BaAu4P2 in R-3m by DFT (PBE) → lattice constant a 4.510 Å, c 25.62 Å, volumetric mass density 10.90 g/cm3, mean NN distance 2.674 Å
Ni<sub>2</sub>Pt<sub>3</sub>PdSi<sub>3</sub> in Amm2 by MACE-MPA-0 (machine-learned potential) → ΔE<sub>f</sub> -0.56 eV/atom
Na<sub>2</sub>Nb<sub>4</sub>O<sub>11</sub> in C2/m by SevenNet-0+D3(BJ) (machine-learned potential) → ΔE<sub>f</sub> -2.48 eV/atom
MoSiC<sub>2</sub> in P3m1, -0.75% biaxial strain in the (0001) plane by DFT (PBEsol) → density of states within about 0.2 eV of the Fermi energy 0.426 states/eV per atom
rock-salt VC in Fm-3m by PW91+SOC → density of states within about 0.2 eV of the Fermi energy 0.536 states/eV per atom, Fermi-surface average of v<sub>F</sub> 4.865 10⁵ m/s
Al3PAs2 in Imm2, -1% uniaxial strain along [100] by DFT (PBE) → static relative permittivity 11.1
wurtzite AlP, at 1 GPa by GW (G0W0@LDA) → calculated bandgap 2.78 eV; vs experiment: AlP (F-43m) at ambient pressure: band gap = 2.45 eV (300 K)
Zn<sub>2</sub>SO<sub>4</sub> in P2/c by HSE06@PBE → calculated minimum direct band gap 4.100 eV
HfSnS<sub>4</sub> in P3m1, -1% biaxial strain in the (0001) plane by GW (G0W0@LDA) → calculated minimum direct band gap 2.693 eV
RbMg<sub>4</sub>ScAs<sub>4</sub> in P2/m by DFT (PBEsol) → CBM effective mass 0.38 mₑ
YSc<sub>2</sub>N<sub>3</sub> in Cmcm, -1.5% uniaxial strain along [010] by DFT (PBE) → directionally averaged hole effective mass (harmonic mean) 0.352 mₑ, strain energy per atom 0.781 meV atom⁻¹, σ<sub>uniaxial</sub> (tensile > 0) -1.100 GPa
Zr2N2O in P21/m, started as P-1 by WC (remark: doubtful: it includes the strain energy of another functional's geometry) → ΔE<sub>f</sub> -2.37 eV/atom
Ga3AlO6 in Cm by DFT-LDA (remark: doubtful: it includes the strain energy of another functional's geometry) → ΔE<sub>f</sub> -2.51 eV/atom
RuGe in Pnma by DFT (PBEsol) → calculated bandgap 0.00 eV; vs experiment: RuGe (B20 cubic, P213): band gap = 0.15 eV (ceramic, electrical resistivity)
SrCoIn4 in Pmma by DFT (PBE) → maximum site-projected spin moment 0.000 Bohr magnetons
SnZnS<sub>2</sub> in P4/mmm by DFT (PBEsol) (remark: doubtful) → Fermi-surface average of v<sub>F</sub> 7.853 10⁵ m/s